Simulation summary

compound	symmetry	case	functional	remark	result	expt.
MgBe2N2	P-3m1	-	PBEsol	-	V/N 7.6 Å3/atom	volume 7.70 Å³/atom (diffraction)
Sn<sub>3</sub>TiS<sub>2</sub>Se<sub>6</sub>	P3m1, trigonal	scandium substituting for titanium, 1 in 4	LDA	doubtful	total spin moment per cell 0.000 μ_B; highest spin moment of any atom 0.000 μ_B	-
CoFe2Se4	C2/m	(010) surface, 6.9 Å film	BEEF-vdW	-	workfunction 5.11 eV	-
Mg2Sc2Ir4B	I4/mmm	Al substituting for Mg, 1 in 8	HSE06	-	electronic DOS in a window of about ±0.4 eV centered on the Fermi energy 0.203 states/eV per atom	-
AgCuF3	Pnma	(100) surface, 11.1 Å film	r²SCAN	doubtful	total magnetic moment per atom 0.20 Bohr magnetons per atom	-
Co<sub>3</sub>FeSc<sub>2</sub>(10-10) slab	P6<sub>3</sub>/mmc, hexagonal	8.4 Å film	PBEsol	-	total magnetic moment per atom 0.78 Bohr magnetons per atom	-
ZnHgS<sub>2</sub>	R3m, rhombohedral	-	HSE06	-	cell parameter a 3.999 angstrom; cell length c 19.79 angstrom	-
Ni<sub>3</sub>Pd(0 1 0) slab	C2/m, monoclinic	5.2 Å film	r²SCAN	-	workfunction 4.34 eV	-
Cs8SeCl5Br2	C2/m	close pair	HSE12s	doubtful: it includes the strain energy of another functional's geometry	pairwise interaction energy ΔE<sub>int</sub> (positive = repulsive) -0.039 eV	-
Ni<sub>14</sub>CrNb	P4/mmm, tetragonal	neutral missing nickel atom (site 2 of 5), 32-atom cell	PBEsol	-	average outward movement of the atoms coordinating the defect site -0.022 angstrom; maximum host-atom displacement Δr<sub>max</sub> 0.046 angstrom	-
Rb5Cl4I	C2/m	(010) surface, 9.4 Å film	r²SCAN	-	mean distance to the closest neighbouring atom 3.248 angstrom; slab thickness between the outermost nuclei 7.911 angstrom; minimum distance between any two atoms 3.170 angstrom	-
LaYCo2	Amm2	(010) surface, 6.0 Å film	PBEsol+DMFT	-	largest long-lived d-shell local moment in the paramagnetic state 0.842 μ_B; largest instantaneous d-shell moment m<sub>inst</sub> 1.598 μ_B; quasiparticle mass renormalization 1.773	-
MgZr5ScSn	Amm2	-	r²SCAN	-	V/N 22.5 Å3/atom	-
GaPd<sub>7</sub>Ca<sub>2</sub>P<sub>3</sub>	I-4m2, tetragonal	neutral missing palladium atom (site 3 of 4), 26-atom cell, from the pure elements	HSE06	doubtful: it includes the strain energy of another functional's geometry	formation energy 1.63 eV	-
AlRh<sub>2</sub>Mo	P4/mmm, tetragonal	neutral missing molybdenum atom, 32-atom cell, from the pure elements	r²SCAN	-	formation energy 3.03 eV	-
Ga<sub>3</sub>InP<sub>2</sub>As<sub>2</sub>	Pmm2, orthorhombic	neutral missing phosphorus atom (next to 2 Ga and 2 In), 32-atom cell, from the pure elements	PBEsol+D3	doubtful: it includes the strain energy of another functional's geometry	formation energy 2.86 eV	-
InAgAu	P3m1, trigonal	neutral missing gold atom (site 2 of 4), 48-atom cell, from the pure elements	HSE06	doubtful: it includes the strain energy of another functional's geometry	formation energy 0.49 eV	-
InAgSr<sub>3</sub>	Cmcm, orthorhombic	-	PBEsol	-	elastic-constant Debye temperature T<sub>D</sub> 166.1 K	-
Cu2CoGeO5	C2/m	-	optB88-vdW	-	electronic DOS in a window of about ±0.4 eV centered on the Fermi energy 0.579 states/eV per atom; electron spin polarization in an energy window around E<sub>F</sub> -35.56 %; highest spin moment of any atom 2.535 μ_B	-
SrBi2TiO6	R3	Sb substituting for Bi (6-fold site), 1 in 6	PBEsol	-	calculated largest energy gap near the Fermi level 2.263 eV; calculated HOMO-LUMO energy gap ΔE<sub>HL</sub> 2.263 eV	-
Sc5C	R-3m	-	HSE06	-	electronic DOS in a window of about ±0.4 eV centered on the Fermi energy 0.921 states/eV per atom	-
Ca2Rh6B	Fm-3m	-	LDA	doubtful: it includes the strain energy of another functional's geometry	ΔE<sub>f</sub> -0.31 eV per atom	-
Cs<sub>2</sub>GeSb<sub>2</sub>	C2/c, monoclinic	indium substituting for germanium, 1 in 6	r²SCAN	-	energy of substitution -0.09 eV	-
ZrHfS<sub>2</sub>Te<sub>2</sub>	P2/m, monoclinic	two-dimensional (2D) nanosheet, 3 layers	rVV10	-	calculated band gap 0.00 eV	-
Mg<sub>3</sub>SeTe<sub>2</sub>	Cc, monoclinic	-	PBEsol	doubtful	hole effective mass (harmonic mean over directions) 0.532 m₀	-
MgLaAg2	P63/mmc	Au substituting for Ag, 1 in 16	r2SCAN+rVV10	doubtful: it includes the strain energy of another functional's geometry	energy of substitution -1.10 eV	-
Zn<sub>2</sub>CuAg(1 0 0) slab	I-4m2, tetragonal	7.4 Å film	LDA	-	calculated band gap 0.00 eV	-
Pt<sub>3</sub>Se<sub>4</sub>Te<sub>2</sub>	-	vanadium substituting for platinum (next to 3 Se and 3 Te) in a sheet, 1 in 9	r²SCAN	-	total spin moment per cell 1 μ_B; highest spin moment of any atom 1.424 μ_B	-
Sn<sub>6</sub>InCu<sub>3</sub>Au<sub>2</sub>	Cm, monoclinic	neutral missing tin atom (next to 2 Au, 3 Cu, 1 In and 3 Sn), 36-atom cell	r²SCAN	-	average outward movement of the atoms coordinating the defect site -0.311 angstrom; maximum host-atom displacement Δr<sub>max</sub> 2.869 angstrom	-
CsCuSe	Cmcm	neutral Se vacancy, 36-atom cell	PBEsol	-	calculated largest energy gap near the Fermi level 1.292 eV; calculated HOMO-LUMO energy gap ΔE<sub>HL</sub> 1.292 eV	-
BaPt2GeBi	P21/m	(010) surface, 9.3 Å film	PBEsol	-	calculated band gap 0.00 eV	-
TaLu<sub>2</sub>LaO<sub>7</sub>	Cmcm, orthorhombic	-	r²SCAN	-	cell parameter a 7.465 angstrom; b 10.45 angstrom; cell length c 7.529 angstrom	-